Pb3C2Ge (P3m1) by PBEsol => length of lattice vector a 3.909 Å, unit-cell parameter c 10.11 Å, volumetric mass density 8.918 g cm⁻³, average nearest-neighbor distance ⟨d_NN⟩ 2.359 Å, shortest Ge–neighbor distance in the first coordination shell 2.648 Å, first-shell Ge bond distance (max.) 2.772 Å
Ir-Cu-Al compound IrCu2Al3 (Fmm2) by revPBE => volume 14.3 Å³ per atom
zirconium titanium palladium silicide Zr2TiPdSi4 (Pm), (001) plane strained biaxially by -1.2% by PBE => length of lattice vector a 5.019 Å, unit-cell parameter b 3.682 Å, unit-cell parameter c 7.209 Å, volumetric mass density 5.598 g cm⁻³, average nearest-neighbor distance ⟨d_NN⟩ 2.507 Å, shortest Zr–neighbor distance in the first coordination shell 2.647 Å
H2O (C2221) by HSE06@PBE => computed band gap E_g 6.96 eV; vs measured: H2O (ice, P63/mmc): optical gap = 7.4 eV (ultraviolet absorption edge)
BaCa2As2 (P-3m1) by LDA => volume 31.0 Å³ per atom
copper lead oxide Cu2PbO2 (C2/c), shear strain of +3.38% between the [001] and [010] directions by PW91 => strain energy per atom 0.678 meV atom⁻¹, shear stress τ 0.460 GPa
rhombohedral BaTiO3 (R3m) by PBE => softest optical mode frequency at q = 0 (negative if unstable) 157.3 1/cm, average high-frequency dielectric constant 5.513, n_∞ (orientational average) 2.348, birefringence (n_e − n_o) -0.146; vs measured: BaTiO3 (P4mm): electronic permittivity = 5.8 (from n squared), size of the birefringence = 0.056 (single crystal, at 546 nm, 298 K); BaTiO3 (perovskite, P4mm): refractive index = 2.4
vanadium aluminum phosphide V6AlP (Pm-3) by SevenNet-l3i5 (machine-learned potential) (remark: without LO-TO splitting) => maximum zone-center phonon frequency (no LO-TO splitting) 352 1/cm
TiMoCN (R3m) by WC => computed band gap E_g 0.00 eV
GeSi2 (P3m1), [0001] axis strained uniaxially by -3% by r2SCANh => computed band gap E_g 0.89 eV
heazlewoodite (Ni3S2), (0001) plane strained biaxially by +3% by PBE (remark: without LO-TO splitting) => maximum zone-center phonon frequency (no LO-TO splitting) 311 1/cm; vs measured: unstrained Ni3S2 (R32): highest zone-centre phonon = 351 cm⁻¹ (Raman)
LiAgTe (F-43m) by MACE-MPA-0 (machine-learned potential) => volume 24.3 Å³ per atom